{"formula": "MnFe2Co2", "sg": "Imm2", "case": "uniaxial strain ∥ [100]: -1%", "xc": "DFT-PBEsol", "remark": "doubtful", "computed band gap [eV]": 0.00}
{"formula": "YGaN2", "sg": "R-3m", "case": "on the lattice of ScGaN2", "xc": "hybrid DFT (HSE06)", "computed band gap [eV]": 2.30}
{"formula": "BaGeAs2", "sg": "P3m1", "xc": "hybrid DFT (HSE06)", "computed band gap [eV]": 0.00}
{"formula": "Y2Se3", "sg": "R-3m", "case": "on the lattice of Bi2Se3", "xc": "PBE+D3(BJ)", "computed band gap [eV]": 1.63}
{"formula": "PbCdS2O6", "sg": "Pm", "case": "+3% uniaxial strain along [001]", "xc": "DFT (LDA)", "computed band gap [eV]": 2.91}
{"formula": "BaScGeH", "sg": "P3m1", "case": "with the lattice vectors of BaAlGeH", "xc": "revPBE", "computed band gap [eV]": 0.99}
{"formula": "rock-salt RbCl", "sg": "Fm-3m", "case": "+3% biaxial strain in the (001) plane, other dimensions held", "xc": "DFT (LDA)", "computed band gap [eV]": 4.37, "expt.": "unstrained RbCl (NaCl structure, Fm-3m): band gap 8.35 eV"}
{"formula": "Ga4PAs2Sb", "sg": "Pm", "xc": "PW91", "computed band gap [eV]": 0.00}
{"formula": "HfTiO4", "sg": "Pmc21", "case": "+1.5% equibiaxial strain in (100)", "xc": "hybrid DFT (HSE06)", "computed band gap [eV]": 4.31, "expt.": "HfTiO4 (orthorhombic, Pbcn): optical gap 3.42 eV (nanostructure, nanocrystalline sputtered film, allowed indirect transition, optical transmission)"}
{"formula": "Cs2Pb2Cl3Br3", "sg": "P-4m2", "xc": "DFT-PBEsol", "computed band gap [eV]": 1.61, "expt.": "CsPbBr1.5Cl1.5 (alloy, Pnma): band gap 2.6 eV (diffuse reflectance)"}
{"formula": "Ge3Sn", "sg": "P21/m", "case": "+1.6% biaxial strain in (001), no Poisson relaxation", "xc": "DFT-PBEsol", "computed band gap [eV]": 0.00}
{"formula": "Pb2HfTiO6", "sg": "Amm2", "xc": "hybrid DFT (HSE06)", "computed band gap [eV]": 3.84}
{"formula": "AlGaN2", "sg": "Cm", "xc": "DFT (r2SCAN)", "computed band gap [eV]": 3.60}
{"formula": "Cr2CN", "sg": "P-6m2", "case": "uniaxial strain ∥ [0001]: -4.5%, transverse dimensions constant", "xc": "RPBE", "computed band gap [eV]": 0.00}
{"formula": "BaSr2TiCrO8", "sg": "R3m", "xc": "DFT-PBEsol", "computed band gap [eV]": 1.48}
{"formula": "InScO3", "sg": "P3m1", "xc": "DFT-PBE", "computed band gap [eV]": 2.08}
{"formula": "4H-ZnS", "case": "initialized in the P63mc phase", "xc": "HSEsol", "computed band gap [eV]": 3.39, "expt.": "band gap 3.85 eV (4H)"}
{"formula": "Cd2STe", "sg": "P4/mmm", "xc": "HSEsol", "computed band gap [eV]": 0.00}
{"formula": "BaSrZr2O6", "sg": "Pmm2", "case": "-1.5% biaxial strain in the (001) plane", "xc": "LAK", "computed band gap [eV]": 4.10}
{"formula": "Ir6Pt", "sg": "R-3m", "case": "+1% uniaxial strain along [0001]", "xc": "DFT-PBE", "computed band gap [eV]": 0.00}
{"formula": "HfZrN2", "sg": "C2/m", "case": "C2/m-ordered", "xc": "rev-vdW-DF2", "computed band gap [eV]": 0.00}
{"formula": "LaFeO3", "sg": "R-3c", "case": "initialized in the R-3c phase", "xc": "revPBE", "computed band gap [eV]": 0.00}
{"formula": "InGaPSb", "sg": "R3m", "case": "+1.5% biaxial strain in (0001), no Poisson relaxation", "xc": "DFT-PBEsol", "computed band gap [eV]": 0.00}
{"formula": "SrSbSe2F", "sg": "P4/nmm", "case": "-2.4% equibiaxial strain in (001)", "xc": "revPBE+D3(BJ)", "computed band gap [eV]": 0.00}